DFT results

DFT-PBE predicts that GaSbTe3 (Cc) has a volume of 36.0 Å³ per atom. PET-OMAD-S (machine-learned potential) gives Sc6FeSb2 (P-62m) (-3% biaxial strain in the (0001) plane) a volume of 20.5 Å³ per atom. Experimentally, unstrained Sc6FeSb2 (P-62m) has a volume of 21.81 Å³/atom (diffraction). HSEsol gives Sn2STe (Pm) (on the lattice of Ge2STe) a calculated band gap of 0.00 eV. PBE+D3(BJ) gives AlB5P6 (P-62m) (remark: doubtful) an electron effective mass of 0.28 electron masses. DFT-PBEsol predicts that Cd3Se2Te (P-3m1) has a bulk modulus of 66 GPa. DFT-r2SCAN predicts that TaNbO4 (Cmmm) (at 10 GPa) has a lattice constant a of 6.918 Å, a lattice constant b of 6.927 Å, a lattice constant c of 2.851 Å, a density of 8.213 g/cm³ and a mean distance to the nearest neighbour of 1.984 Å. r2SCAN+rVV10 gives MoSTe (R3m) a volume of 21.3 Å³ per atom. DFT-PBE gives MgZn3S4 (P3m1) a calculated smallest direct gap of 2.357 eV. Measurements on Zn0.75Mg0.25S (alloy, P63mc) find a band gap of 3.95 eV (film, 300 K, optical transmission). DFT-PBEsol gives corundum-type In2O3 (R-3c) (-0.8% biaxial strain in the (0001) plane) a lattice constant a of 5.474 Å, a lattice constant c of 14.68 Å, a density of 7.262 g/cm³, a mean distance to the nearest neighbour of 2.126 Å, a shortest distance from O to its first shell of neighbours of 2.126 Å and a longest distance from O to its first shell of neighbours of 2.254 Å. Measurements on unstrained In2O3 (R-3c) find a = 5.483, c = 14.493 Å (powder XRD). Measurements on unstrained In2O3 (hexagonal, R-3c) find a density of 7.311 g/cm³. PET-OMat-S (machine-learned potential) gives SnSi3 (P-4m2) (+1.5% uniaxial strain along [110]) (remark: without LO-TO splitting) a highest zone-center phonon of 442 cm⁻¹. revPBE gives KHgSb (P63/mmc) a volume of 38.2 Å³ per atom. DFT-r2SCAN gives elpasolite dipotassium sodium hexafluoroaluminate (+1% biaxial strain in the (111) plane) a calculated band gap of 8.09 eV.